Simulation summary

When Si$_{7}$C (Amm2, No. 38) (sheared by +3.38% between the [100] and [001] axes) is calculated with HSEsol (remark: without LO-TO splitting), the maximum zone-center phonon frequency (no LO-TO splitting) is 661 1/cm. We ran r2SCAN meta-GGA on AlBN$_{2}$ (P$\bar{4}$m2, No. 115) (under biaxial strain of +2% in the (001) plane) (remark: without LO-TO splitting) and found that its maximum zone-center phonon frequency (no LO-TO splitting) is 1055 1/cm. When Lu$_{2}$C$_{3}$N$_{6}$ (C2/m, No. 12) is calculated with r2SCAN meta-GGA (remark: without LO-TO splitting), the maximum zone-center phonon frequency (no LO-TO splitting) is 2145 1/cm. When Lu2C3N6 (R-3c) is measured, the highest zone-centre phonon is 2080 cm⁻¹ (infrared). We ran HSE06 hybrid DFT on RhCuAl$_{2}$ (P6$_{3}$mc, No. 186) (remark: without LO-TO splitting) and found that its maximum zone-center phonon frequency (no LO-TO splitting) is 366 1/cm. When Y$_{2}$N (R$\bar{3}$m, No. 166) (keeping the In$_{2}$N lattice) is calculated with PET-MAD-S 1.6 (machine-learned potential) (remark: without LO-TO splitting), the maximum zone-center phonon frequency (no LO-TO splitting) is 446 1/cm. When Hf$_{2}$TiN$_{2}$ (R$\bar{3}$m, No. 166) (sheared by +1.12% between the [0001] and [1$\bar{1}$00] axes) is calculated with r2SCAN meta-GGA (remark: without LO-TO splitting), the maximum zone-center phonon frequency (no LO-TO splitting) is 516 1/cm. When CaSnO3 (R-3) (+2% biaxial strain in the (0001) plane, other dimensions held) is calculated with DFT (PBEsol) (remark: without LO-TO splitting), the maximum zone-center phonon frequency (no LO-TO splitting) is 571 1/cm. When CaIn$_{2}$Ga$_{2}$ (P$\bar{3}$m1, No. 164) is calculated with DFT (PBEsol) (remark: without LO-TO splitting), the maximum zone-center phonon frequency (no LO-TO splitting) is 193 1/cm. We ran DFT (PBEsol) on ScAuO (P4/nmm, No. 129) (remark: without LO-TO splitting) and found that its maximum zone-center phonon frequency (no LO-TO splitting) is 577 1/cm. When Li$_{4}$SnSiS$_{6}$ (Cm, No. 8) is calculated with SevenNet-0+D3(BJ) (machine-learned potential) (remark: without LO-TO splitting), the maximum zone-center phonon frequency (no LO-TO splitting) is 537 1/cm. We ran DFT (PBEsol) on MgV$_{2}$S$_{6}$ (C2/m, No. 12) (under biaxial strain of +3% in the (001) plane, other dimensions fixed) (remark: without LO-TO splitting) and found that its maximum zone-center phonon frequency (no LO-TO splitting) is 529 1/cm. When Cs2RbAlCl6 (Fm-3m) is calculated with r2SCAN meta-GGA (remark: without LO-TO splitting), the maximum zone-center phonon frequency (no LO-TO splitting) is 340 1/cm. We ran DFT-LDA on Cd2STe (Pmn21) (at 2 GPa) (remark: without LO-TO splitting) and found that its maximum zone-center phonon frequency (no LO-TO splitting) is 311 1/cm. We ran MACE-MPA-0 (machine-learned potential) on PrNiSi$_{2}$ (Amm2, No. 38) (remark: without LO-TO splitting) and found that its maximum zone-center phonon frequency (no LO-TO splitting) is 474 1/cm. When Co$_{2}$NiIn$_{3}$ (C2/m, No. 12) is calculated with r2SCAN meta-GGA (remark: without LO-TO splitting), the maximum zone-center phonon frequency (no LO-TO splitting) is 224 1/cm. We ran non-SCC DFTB (tight binding) on beta-cristobalite SiO2 (I-42d) (+3% shear strain between [110] and [001]) (remark: without LO-TO splitting) and found that its maximum zone-center phonon frequency (no LO-TO splitting) is 1174 1/cm. As measured, unstrained SiO2 (rutile (stishovite), P42/mnm) has a highest zone-centre phonon of 967 cm⁻¹ (Raman scattering). We ran r2SCAN meta-GGA on Mg$_{2}$La$_{2}$Ag$_{3}$AuGa$_{2}$ (C2, No. 5) (remark: without LO-TO splitting) and found that its maximum zone-center phonon frequency (no LO-TO splitting) is 241 1/cm. We ran HSE06 hybrid DFT on Hf$_{2}$MoN (Immm, No. 71) (remark: without LO-TO splitting) and found that its maximum zone-center phonon frequency (no LO-TO splitting) is 750 1/cm. We ran PET-MAD-S 1.6 (machine-learned potential) on In$_{5}$Al$_{3}$P$_{8}$ (R3m, No. 160) (remark: without LO-TO splitting) and found that its maximum zone-center phonon frequency (no LO-TO splitting) is 456 1/cm. We ran r2SCAN meta-GGA on Fr$_{2}$Tl$_{2}$I$_{3}$Br (Pm, No. 6) (uniaxial ε_[001] = +2%, ε$_{⊥}$ = 0) (remark: without LO-TO splitting) and found that its maximum zone-center phonon frequency (no LO-TO splitting) is 71 1/cm. We ran DFT (PBEsol) on MgCd3S4 (P3m1) (+3% uniaxial strain along [0001]) (remark: without LO-TO splitting) and found that its maximum zone-center phonon frequency (no LO-TO splitting) is 349 1/cm. When half-Heusler VNiSb (at p = 2.5 GPa) is calculated with r2SCAN meta-GGA (remark: doubtful: the result may have an error that comes from the set-up or the analysis; without LO-TO splitting), the maximum zone-center phonon frequency (no LO-TO splitting) is 217 1/cm. When SnWS$_{4}$ (Cm, No. 8) is calculated with rVV10 (remark: without LO-TO splitting), the maximum zone-center phonon frequency (no LO-TO splitting) is 371 1/cm. When K$_{2}$Li$_{2}$SnSe$_{4}$ (C2/m, No. 12) is calculated with SOGGA (remark: without LO-TO splitting), the maximum zone-center phonon frequency (no LO-TO splitting) is 432 1/cm. We ran vdW-DF3-opt1 on Ti3InN (Pm-3m) (remark: without LO-TO splitting) and found that its maximum zone-center phonon frequency (no LO-TO splitting) is 603 1/cm. We ran DFT (PBEsol) on RbScSnBr6 (P312) (remark: without LO-TO splitting) and found that its maximum zone-center phonon frequency (no LO-TO splitting) is 238 1/cm. When ScZr2Al (I-4m2) is calculated with PET-OMAD-S (machine-learned potential) (remark: without LO-TO splitting), the maximum zone-center phonon frequency (no LO-TO splitting) is 265 1/cm. When RbMgBi (P4/nmm, No. 129) is calculated with DFT-LDA (remark: without LO-TO splitting), the maximum zone-center phonon frequency (no LO-TO splitting) is 247 1/cm. We ran DFT-LDA on SiAs (I4mm, No. 107) (remark: without LO-TO splitting) and found that its maximum zone-center phonon frequency (no LO-TO splitting) is 332 1/cm. We ran HSE06 hybrid DFT on YAg (P6$_{3}$/mmc, No. 194) (remark: without LO-TO splitting) and found that its maximum zone-center phonon frequency (no LO-TO splitting) is 137 1/cm. We ran DFT (PBEsol) on Mg$_{2}$SnSiN$_{4}$ (I$\bar{4}$2m, No. 121) (at p = 15 GPa) (remark: without LO-TO splitting) and found that its maximum zone-center phonon frequency (no LO-TO splitting) is 864 1/cm. We ran HSE06 hybrid DFT on HgMg$_{5}$S$_{3}$Se$_{3}$ (P3m1, No. 156) (remark: without LO-TO splitting) and found that its maximum zone-center phonon frequency (no LO-TO splitting) is 388 1/cm.